DFT results

| compound | space group | case | functional | remark | result | experiment |
|---|---|---|---|---|---|---|
| Ga₄As₃P | #8 | -1% isotropic strain within the (001) plane | r2SCAN+D3(BJ) | - | CBM effective mass 0.16 m_e | GaP0.25As0.75 (alloy, F-43m): electron mass 0.15 m_e (5.7e+18 carriers per cm³, 300 K, n-type, reflectivity and Faraday rotation) |
| wurtzite CuI | P63mc | - | PBEsol | - | unit cell dimension a 4.191 angstrom; c lattice constant 6.903 angstrom; density 6.024 g/cm3; avg. NN distance r_NN 2.571 angstrom | a = 4.31 Å (β (wurtzite), high-temperature phase, stable 402-440 C, high-temperature X-ray diffraction); CuI (marshite, F-43m): density 5.63 g/cm³ |
| Ba₂HfZrO₆ | #123 | -1.6% isotropic strain within the (110) plane | PBE | doubtful | m_h* (harmonic average over directions) 1.257 m_e | - |
| Sc2NbVAl4Sb4 | C222 | - | PBEsol | - | maximum first-shell bond length around aluminum 3.584 angstrom | - |
| Hg₃SSeTe | #44 | - | PBE+D3(BJ) | doubtful: it includes the strain energy of another functional's geometry | ΔH_f -0.17 eV/atom | - |
| Ba₂TiZrO₆ | #123 | - | HSE06 | - | theoretical direct band gap 3.793 eV | - |
| RuAl₂ | #164 | - | rVV10 | - | electronic density of states near the Fermi level (within about 0.2 eV) 0.628 states/eV per atom; mean magnitude of the group velocity on the Fermi surface 4.940 10⁵ m/s | - |
| CaTiCd₄Sb₄ | #10 | +1.2% uniaxial strain parallel to [010] | PBE | - | magnetization M 0.18 μ_B/atom | - |
| PtPdSi₂ | #6 | - | PBEsol | - | electronic density of states near the Fermi level (within about 0.4 eV) 0.260 states/eV per atom | - |
| SrCaSn₂O₆ | #123 | - | PW91 | doubtful | m_h* (harmonic average over directions) 1.002 m_e | - |
| Cu₃NbTe₂S₂ | #35 | - | revPBE | - | theoretical direct band gap 1.490 eV | - |
| TiZrN₂ | #123 | - | PBE | without LO-TO splitting | top zone-centre optical mode 554 cm-1 | - |
| LaMnAu₂ | #123 | +2% (001) biaxial strain, out-of-plane dimension fixed | PBEsol | - | avg. NN distance r_NN 2.910 angstrom; shortest center-to-vertex distance in the Mn coordination polyhedron 2.799 angstrom; maximum first-shell bond length around manganese 2.799 angstrom | - |
| Na₂RbS₃ | #38 | - | PET-MAD-S 1.6 (machine-learned potential) | without LO-TO splitting | top zone-centre optical mode 495 cm-1 | - |
| MgHgSeTe | Pmm2 | - | PET-OMat-S (machine-learned potential) | - | lowest optical phonon frequency at Γ (imaginary shown as negative) 28.13 cm-1 | - |
| MgZnSe₂ | #156 | +1.6% (0001) biaxial strain, out-of-plane dimension fixed | vdW-DF-cx | - | lowest optical phonon frequency at Γ (imaginary shown as negative) 56.15 cm-1 | - |
| Bi3SbS6 | - | sheet | PBE+D3(BJ) | - | ΔH_f -0.42 eV/atom | - |
| YLuSi₂O₇ | #5 | +1.5% uniaxial strain parallel to [010] | MACE-MPA-0 (machine-learned potential) | - | energy difference ΔE with respect to the unstrained lattice 1.087 meV per atom; stress along the uniaxial loading direction (positive for tension) 1.792 GPa | - |
| TaTi₃Si₈ | #25 | - | SCAN | - | theoretical band gap 0.00 eV | - |
| LuNbO4 | P2/c | +1.5% biaxial strain in the (001) plane, other dimensions held | PBEsol | - | energy difference ΔE with respect to the unstrained lattice 5.202 meV per atom; average in-plane stress (σ_xx + σ_yy)/2 (tensile > 0) 5.032 GPa | - |
| Co2NiAl | P-6m2 | - | PBE | - | magnetization M 0.83 μ_B/atom | - |
| MnFe₂Ni₃ | #12 | - | PET-OMat-S (machine-learned potential) | - | atomic volume 11.4 Å³ per atom | - |
| ReMoO₆ | #25 | -4.5% uniaxial strain parallel to [010] | MACE-MPA-0 (machine-learned potential) | - | energy difference ΔE with respect to the unstrained lattice 31.10 meV per atom; stress along the uniaxial loading direction (positive for tension) -12.67 GPa | - |
| Nb₃Si | #221 | - | SevenNet-l3i5 (machine-learned potential) | - | lowest optical phonon frequency at Γ (imaginary shown as negative) 128.0 cm-1 | - |
| 2H-copper indium oxide | - | -1% isotropic strain within the (0001) plane | HSEsol | - | theoretical direct band gap 2.631 eV | - |
| CdZn₃SeTe₃ | #25 | - | RPBE | - | m_h* (harmonic average over directions) 0.178 m_e; Hill shear modulus 18.01 GPa; Hill-averaged Young's modulus 46.77 GPa; Poisson's ratio (Voigt–Reuss–Hill average) 0.298; longitudinal sound velocity v_l (polycrystalline) 3.536 km s⁻¹ | - |
| CdCl2-type nickel(II) chloride | #166 | - | PBEsol | - | magnetization M 0.67 μ_B/atom | - |
| LiPtGa2 | Fm-3m | - | PBE | - | unit cell dimension a 6.183 angstrom; density 9.594 g/cm3; avg. NN distance r_NN 2.677 angstrom | a = 6.055 Å (diffraction) |
| Sn₂Ge₃Si₃ | #156 | - | r²SCAN | doubtful: it includes the strain energy of another functional's geometry | ΔH_f 0.11 eV/atom | - |
| NbTa₂ | #164 | at the lattice parameters of NbW₂ | PBEsol | doubtful | mean magnitude of the group velocity on the Fermi surface 4.239 10⁵ m/s | - |
| HfVW2Si4 | Pmm2 | - | PBE | - | atomic volume 15.3 Å³ per atom | - |
| CoMnO₃ | #148 | -1.6% isotropic strain within the (0001) plane | MACE-MPA-0 (machine-learned potential) | not the ground state | energy difference ΔE with respect to the unstrained lattice 5.118 meV per atom; average in-plane stress (σ_xx + σ_yy)/2 (tensile > 0) -5.020 GPa | - |